{"compound": "KTaO3 (potassium tantalum oxide)", "space_group": "Pm-3m, no. 221", "method": "MACE-MPA-0+D3(BJ) (machine-learned potential)", "mean atomic volume [Å³/atom]": 12.9, "experiment": "volume = 12.69 Å³/atom (298 K, diffraction)"}
{"compound": "Mo4S6SeTe", "space_group": "P3m1, no. 156", "method": "PBE+D3(BJ)", "remark": "doubtful: the gap is so narrow that the bands may be inverted", "CBM effective mass [m0]": 0.64}
{"compound": "FeRhGe", "space_group": "P-62m", "method": "SevenNet-l3i5 (machine-learned potential)", "single-crystal elastic constant C44 [GPa]": 58.48, "Poisson's ratio νH in the Hill approximation": 0.389, "longitudinal acoustic velocity (polycrystalline average) [km s⁻¹]": 5.097, "polycrystalline transverse sound velocity [km s⁻¹]": 2.169, "θD from elastic constants [K]": 299.6}
{"compound": "In2Ga2PAs3", "space_group": "Pm, no. 6", "method": "SCAN", "calculated Eg^dir [eV]": 0.397}